DFT results

CuO (space group P42/mmc), (101) surface, 5.0 Å film | PBE | electron work function 5.65 eV [experimental value: CuO (C2/c): work function = 5.34 eV (photoemission)]
ordered Hf0.5Zr0.5N(11-20) (space group #187), 9.5 Å thick layer | r2SCAN | electron work function 3.95 eV
beryllium (Be) (space group #194), (11-20)-oriented surface, 6.8 Å thick layer | PBE | electron work function 4.01 eV [experimental value: Be (hcp, P63/mmc): work function = 4.98 eV]
MgIn3 (space group Pm-3m), (111) surface, 5.4 Å film | PBE (remark: doubtful: the k-mesh, or the interpolation on it, may be too coarse) | electron work function 3.97 eV
alpha-titanium(0001), 20.4 Å thick layer | LDA | electron work function 4.66 eV [experimental value: work function = 4.45 eV ((0001) face)]
hcp Zn (space group P63/mmc), (0001) surface, 16.8 Å film | PBE | electron work function 4.20 eV [experimental value: work function = 4.4 eV (single crystal, (0001) face, photoemission)]
Fe5Ni(010) (space group #65), 5.9 Å thick layer | PBEsol | electron work function 5.01 eV
RuFe2Ni(110) (space group #123), 8.4 Å thick layer | AM05 | electron work function 4.56 eV